Simulation summary

Ta2S5 (tantalum sulfide) in #65 by SevenNet-l3i5 (machine-learned potential) (remark: without LO-TO splitting) => top zone-centre optical mode 376 cm^-1
Na4AsBr in #139, under biaxial strain of -3% in the (001) plane, other dimensions fixed by PBE (remark: doubtful; without LO-TO splitting) => top zone-centre optical mode 228 cm^-1
InGa2N2Sb in P3m1 by PET-MAD-S 1.6 (machine-learned potential) (remark: without LO-TO splitting) => top zone-centre optical mode 644 cm^-1
Mg2LaTaO6 (magnesium lanthanum tantalum oxide) in #123 by SevenNet-l3i5 (machine-learned potential) (remark: without LO-TO splitting) => top zone-centre optical mode 778 cm^-1
Li7TaSe6 (lithium tantalum selenide) in #146 by MACE-MPA-0 (machine-learned potential) (remark: without LO-TO splitting) => top zone-centre optical mode 372 cm^-1
PtSb2 (platinum diantimonide) in #205, at the lattice parameters of PtBi2 by PET-MAD-S 1.6 (machine-learned potential) (remark: without LO-TO splitting) => top zone-centre optical mode 179 cm^-1; vs experimental value: unstrained PtSb2 (Pa-3): highest zone-centre phonon = 202 cm⁻¹ (single crystal, 295 K, far-infrared reflectivity)
PtCoNiSi6 (platinum cobalt nickel silicide) in #107 by PET-OMat-S (machine-learned potential) (remark: without LO-TO splitting) => top zone-centre optical mode 391 cm^-1
intermetallic PdNi in #164 by PBEsol (remark: without LO-TO splitting) => top zone-centre optical mode 275 cm^-1
C14 TaCr2 by SevenNet-l3i5 (machine-learned potential) (remark: without LO-TO splitting) => top zone-centre optical mode 340 cm^-1
In2GaP3 (indium gallium phosphide) in #156 by GFN1-xTB (tight binding) (remark: without LO-TO splitting) => top zone-centre optical mode 356 cm^-1
NaCrP2S7 in #5 by PBE (remark: without LO-TO splitting) => top zone-centre optical mode 564 cm^-1
ReSSe in R3m by optB88-vdW (remark: without LO-TO splitting) => top zone-centre optical mode 351 cm^-1
VZr7N8 (vanadium zirconium nitride) in #164 by SevenNet-0 (machine-learned potential) (remark: without LO-TO splitting) => top zone-centre optical mode 485 cm^-1
MoOS in #216, +5.4% shear deformation between [001] and [110] by PBE (remark: without LO-TO splitting) => top zone-centre optical mode 391 cm^-1
Sn2GeSiO8 in #3 by SevenNet-0 (machine-learned potential) (remark: without LO-TO splitting) => top zone-centre optical mode 779 cm^-1
Na2AgBi3S6 (sodium silver bismuth sulfide) in #12 by PBE (remark: without LO-TO splitting) => top zone-centre optical mode 254 cm^-1